rock-salt CdS by MACE-MPA-0 (machine-learned potential) → volume 21 Å³ per atom [observed: CdS (F-43m): volume 24.81 Å³/atom (diffraction)]
Nb4CN4 in I4/m by PET-OMat-S (machine-learned potential) → volume 12 Å³ per atom
InGaPAs in R3m by PBEsol → volume 24 Å³ per atom
In6P4SbAs in C2 by PET-MAD-S 1.6 (machine-learned potential) → volume 28 Å³ per atom
TiSi3C4 in P3m1 by PBEsol → volume 11 Å³ per atom
WO3 in Pm-3m by PBEsol → volume 14 Å³ per atom [observed: WO3 (P21/c): volume 13.22 Å³/atom (diffraction)]
PtAu in P-6m2 by PBEsol → volume 16 Å³ per atom
Hf3Zr2N5 in Immm by r2SCAN → volume 12 Å³ per atom
Hf2Mo2CN in Cmmm by PET-OMat-S (machine-learned potential) → volume 14 Å³ per atom
Bi2Se3 in C2/m by PBE+D3(BJ) → volume 28 Å³ per atom [observed: Bi2Se3 (R-3m): volume 28.38 Å³/atom (diffraction)]
LiOsO3 in R-3c by AM05 → volume 10 Å³ per atom
NiO in P42/mmc by PET-OMAD-S (machine-learned potential) → volume 10 Å³ per atom [observed: NiO (Fm-3m): volume 9.08 Å³/atom (diffraction)]